{"formula": "RbPBr6", "sg": "C2/m", "case": "biaxially strained by +3% in the (001) plane", "xc": "hybrid DFT (HSE06)", "unit-cell parameter a [Å]": 11.53, "cell length b [Å]": 8.271, "c-axis lattice parameter [Å]": 8.648, "mass per unit volume [g/cm³]": 3.136, "mean nearest-neighbor separation [Å]": 2.507, "distance from bromine to the closest atom in its first coordination shell [Å]": 2.336}
{"formula": "A15 Mo3Ir", "case": "under uniaxial strain of +1% in the [111] direction", "xc": "DFT (r2SCAN)", "electronic density of states near the Fermi level (within about 0.2 eV) [states/eV per atom]": 1.043, "E_strained − E_unstrained [meV/atom]": 1.265, "axial stress under uniaxial loading (tensile positive) [GPa]": 2.582}
{"formula": "NaGaO2 (sodium gallate)", "sg": "R3m", "xc": "PET-OMAD-S (machine-learned potential)", "atomic volume [Å³ per atom]": 10.5, "lab value": "NaGaO2 (Pna21): volume 13.12 Å³/atom (diffraction)"}
{"formula": "ZrHf3C4", "sg": "Cmmm", "case": "on the lattice of ZrTa3C4", "xc": "HSE03", "electronic density of states near the Fermi level (within about 0.2 eV) [states/eV per atom]": 0.103}
{"formula": "InGa3As4", "sg": "Pmm2", "case": "biaxially strained by +0.5% in the (010) plane", "xc": "GFN1-xTB (tight binding)", "atomic volume [Å³ per atom]": 24.4}
{"formula": "Sb3GaS3Se3", "sg": "R3", "xc": "DFT (LDA)", "remark": "without LO-TO splitting", "highest optical phonon frequency at Γ [cm^-1]": 280}
{"formula": "PtIr", "sg": "Pmmn", "xc": "DFT (PBEsol)", "transverse elastic wave velocity in the polycrystal [km/s]": 2.624, "Debye temperature derived from elastic moduli [K]": 357.6}
{"formula": "BiP3S2Te4", "sg": "R3m", "xc": "rVV10", "remark": "doubtful: the gap is so narrow that the bands may be crossed or inverted", "calculated energy band gap [eV]": 0.07}
{"formula": "Mg3Ir2RhAl3", "sg": "P-62m", "xc": "PET-OMAD-S (machine-learned potential)", "atomic volume [Å³ per atom]": 15.4}
{"formula": "KNa2PO3S", "sg": "Cm", "xc": "DFT (PBEsol)", "ε(0)": 7.5}
{"formula": "Ni2AgSb", "sg": "Fm-3m", "case": "on the lattice of Ni2CuSb", "xc": "DFT (PBEsol)", "net magnetic moment μ [μB per atom]": 0.00}
{"formula": "Al4Sb3As", "sg": "R-3m", "xc": "DFT (LDA)", "remark": "without LO-TO splitting", "highest optical phonon frequency at Γ [cm^-1]": 282}
{"formula": "Zr2NbNi2", "sg": "Immm", "xc": "hybrid DFT (HSE06)", "formation energy from the elements [eV/atom]": -0.17}
{"formula": "Rb4AgH5", "sg": "R-3m", "xc": "BLYP", "average electron effective mass [m_0]": 0.50}
{"formula": "Rb2Na2ZrS3Se", "sg": "P1", "xc": "DFT (r2SCAN)", "calculated minimum direct energy gap [eV]": 3.565}
{"formula": "CuAgB2S2Se2", "sg": "C2", "xc": "DFT (r2SCAN)", "calculated energy band gap [eV]": 1.96}